DFT results

ScCoSn (space group Pnma), (101) slab by r2SCAN → work function Φ 3.8 eV
Ni2Rh (space group I4/mmm) by r2SCAN → average volume per atom 12 A^3/atom
C14 MgCo2 (space group P63/mmc) by r2SCAN → K_0 124 GPa
TiPtAl (space group P6_3/mmc), (10-13) slab by r2SCAN → surface energy γ 1.7 J m-2
Cr3Si-type Mo3Os by OFR2 → average volume per atom 15 A^3/atom; vs experimental value: volume 15.33 Å³/atom (diffraction)
GdCuO2 (space group R-3m) by r2SCAN → max. atomic moment 6.86 μ_B, net magnetization 0.00 T, magnetic energy difference ΔE = E_other − E_FM (lowest-energy other order) -4 meV per magnetic atom
LaAs2 (space group P21/c) by r2SCAN → energy of the decomposition reaction yielding solid As 0.04 eV per As atom, first-step mass loss due to As release 25.9 %
BaSrO2 (space group R-3m) by diffusion Monte Carlo on cohesion (with LDA's fixed nodes, against r²SCAN) → DMC correction to the cohesive energy -0.14 eV per atom
Ca3BN3 (space group P4/mmm) by G₀W₀@HSE06 → lowest direct QP gap from one-shot GW starting from HSE06 1.87 eV, E_g^dir − E_g (HSE06+G0W0) 0.01 eV
CuNbO3 (space group C2/m) by derived from the RPA on the volume (on r²SCAN's orbitals) → ρ_RPA 4.95 g/cc
AgCdGaTe3 (space group I-42d) by r²SCAN+rVV10 → K_0 47 GPa
LiPtH3 (space group Pm-3m) by r2SCAN → G 39 GPa, Young's modulus 104 GPa
Zr2MnFe3 (space group R-3m), (02-21) slab by r2SCAN → work function Φ 3.8 eV
Cs2HgSnSe4 (space group I-42m) by r2SCAN → net spin moment 0.0 Bohr magnetons per atom
BaW2TeO9 (space group P2_1) by GW (G₀W₀@HSE06) → calculated band gap E_g 5.6 eV
Cr3GaN (space group P-4m2) by PBEsol+DMFT at 600 K with a fixed double counting → smaller of the magnetic-ion shares of the valence and conduction band edge states in DMFT, taken as 0 when no gap exists or a wide band sets it 0.00 %